We ran r²SCAN on Cu2In2TiS4 (P42/mcm) and found that its formation energy is -0.73 eV/atom.
We ran r²SCANh on LiNbN2 (Fdd2) and found that its formation energy is -1.14 eV/atom.
We ran r²SCAN+D4 on SbS24I3 (R3m) and found that its formation energy is -0.05 eV/atom.
When RbYSe2 (R-3m) is calculated with r²SCAN, the formation energy is -2.03 eV/atom.
When Mg2Mn2NiAs3 (P63/mmc) is calculated with r²SCAN, the formation energy is -0.48 eV/atom.
We ran r²SCAN+rVV10 on NaI7O18 (P3) and found that its formation energy is -0.40 eV/atom.
When CaPt6B2 (Cmcm) is calculated with GGA-PBE, the formation energy is -0.40 eV/atom.
We ran r²SCAN on Pd2AgCd3 (P4/mmm) and found that its formation energy is -0.33 eV/atom.
When Nb5Ga3 (I4/mcm) is calculated with r²SCAN, the formation energy is -0.41 eV/atom. When it is measured, the formation enthalpy is -212 kJ/mol (give or take 0.018, by direct synthesis calorimetry).
We ran r²SCAN on GdTh2Si6 (P6/mmm) and found that its formation energy is -0.60 eV/atom.
We ran r²SCAN+U+rVV10 on beta-Mn2V2O7 and found that its formation energy is -2.31 eV/atom.
We ran r²SCAN+rVV10 on Ba2Ni3Sb4 (Ibam) and found that its formation energy is -0.64 eV/atom.
We ran r²SCAN on CrBS3 (R-3c) and found that its formation energy is -0.66 eV/atom.
We ran r²SCAN+U on NaLaVO4 (I4mm) and found that its formation energy is -2.89 eV/atom.
We ran r²SCANh on SrCa2Ge2O7 (I4/mmm) and found that its formation energy is -2.61 eV/atom.
When KAuSe2 (P4/mbm) is calculated with r²SCAN+rVV10, the formation energy is -0.68 eV/atom.
When Tl2HgSnTe4 (C222) is calculated with r²SCAN+rVV10, the formation energy is -0.23 eV/atom.
We ran HSE on PdSnF6 (R-3) and found that its formation energy is -2.15 eV/atom.
When RhP3 (Im-3) is calculated with GGA-PBE, the formation energy is -0.62 eV/atom.
We ran r²SCAN on FrMn2As2 (I4/mmm) and found that its formation energy is -0.59 eV/atom.
We ran r²SCAN+U+rVV10 on Cs2CuFeCl6 (I4/mmm) and found that its formation energy is -1.53 eV/atom.
When Rb3Lu3Te2S4 (P-3m1) is calculated with r²SCAN+rVV10, the formation energy is -1.88 eV/atom.
We ran r²SCAN on Be4SiN4 (Pmm2) and found that its formation energy is -1.24 eV/atom.
When MgRh2O6 (P42/mnm) is calculated with r²SCAN, the formation energy is -1.20 eV/atom.